| crystal | space group | expt. | theory | result |
|---|---|---|---|---|
| BaCr2As2 | No. 139 | Debye temperature 268 K (ThCr2Si2 type tetragonal, calorimetric, specific heat) | r²SCAN | phonon cut-off frequency ν_max 258 cm-1; mean vibrational frequency 150 cm-1; ΘD from the first moment of the phonon DOS 288 K; maximum phonon gap width Δω_max 7 cm-1; E_ZPE 27.9 meV/atom; specific heat at constant volume at 298 K 0.303 kJ/(kg K) |
| SrSn4Se8 | R-3m | - | r²SCAN+rVV10 | phonon cut-off frequency ν_max 242 cm-1; mean vibrational frequency 118 cm-1; ΘD from the first moment of the phonon DOS 227 K; maximum phonon gap width Δω_max 0 cm-1; E_ZPE 22.0 meV/atom; specific heat at constant volume at 298 K 0.263 kJ/(kg K) |
| dolomite-type BaTi(BO3)2 | R-3 | - | r²SCAN | phonon cut-off frequency ν_max 1407 cm-1; highest long-wavelength LO phonon frequency ωLO 1404 cm-1; mean vibrational frequency 507 cm-1; ΘD from the first moment of the phonon DOS 972 K; maximum phonon gap width Δω_max 235 cm-1; E_ZPE 94.2 meV/atom |
| CrPSeS3 | No. 12 | - | r²SCAN+rVV10 | phonon cut-off frequency ν_max 600 cm-1; highest long-wavelength LO phonon frequency ωLO 600 cm-1; mean vibrational frequency 259 cm-1; ΘD from the first moment of the phonon DOS 497 K; maximum phonon gap width Δω_max 102 cm-1; E_ZPE 48.2 meV/atom |
| Y2Al3Si2 | C2/m | - | r²SCAN | phonon cut-off frequency ν_max 405 cm-1; mean vibrational frequency 224 cm-1; ΘD from the first moment of the phonon DOS 429 K; maximum phonon gap width Δω_max 46 cm-1; E_ZPE 41.6 meV/atom; specific heat at constant volume at 298 K 0.499 kJ/(kg K) |
| C7H6N4Zn | C2/c | - | r²SCAN+rVV10 | phonon cut-off frequency ν_max 3215 cm-1; mean vibrational frequency 1061 cm-1; ΘD from the first moment of the phonon DOS 2035 K; maximum phonon gap width Δω_max 1437 cm-1; E_ZPE 197.3 meV/atom; specific heat at constant volume at 298 K 0.804 kJ/(kg K) |
| Na3Ni(CO3)(PO4) | P21/m | - | r²SCAN+U | phonon cut-off frequency ν_max 1606 cm-1; highest long-wavelength LO phonon frequency ωLO 1603 cm-1; mean vibrational frequency 458 cm-1; ΘD from the first moment of the phonon DOS 878 K; maximum phonon gap width Δω_max 255 cm-1; E_ZPE 85.1 meV/atom |
| TlErP2Se6 | No. 4 | - | r²SCAN+rVV10 | phonon cut-off frequency ν_max 509 cm-1; highest long-wavelength LO phonon frequency ωLO 509 cm-1; mean vibrational frequency 172 cm-1; ΘD from the first moment of the phonon DOS 329 K; maximum phonon gap width Δω_max 127 cm-1; E_ZPE 31.9 meV/atom |
| Mg3HfZr2N6 | No. 12 | - | r²SCAN | phonon cut-off frequency ν_max 682 cm-1; highest long-wavelength LO phonon frequency ωLO 676 cm-1; mean vibrational frequency 366 cm-1; ΘD from the first moment of the phonon DOS 703 K; maximum phonon gap width Δω_max 0 cm-1; E_ZPE 68.1 meV/atom |
| scandium niobate (ScNbO4) | No. 30 | - | r²SCAN | phonon cut-off frequency ν_max 844 cm-1; mean vibrational frequency 380 cm-1; ΘD from the first moment of the phonon DOS 729 K; maximum phonon gap width Δω_max 0 cm-1; E_ZPE 70.7 meV/atom; specific heat at constant volume at 298 K 0.554 kJ/(kg K) |
| YNiSi | No. 62 | - | r²SCAN | phonon cut-off frequency ν_max 342 cm-1; mean vibrational frequency 191 cm-1; ΘD from the first moment of the phonon DOS 366 K; maximum phonon gap width Δω_max 40 cm-1; E_ZPE 35.5 meV/atom; specific heat at constant volume at 298 K 0.393 kJ/(kg K) |
| MgSn2O5 | No. 63 | - | r²SCAN | phonon cut-off frequency ν_max 767 cm-1; highest long-wavelength LO phonon frequency ωLO 766 cm-1; mean vibrational frequency 376 cm-1; ΘD from the first moment of the phonon DOS 721 K; maximum phonon gap width Δω_max 0 cm-1; E_ZPE 69.9 meV/atom |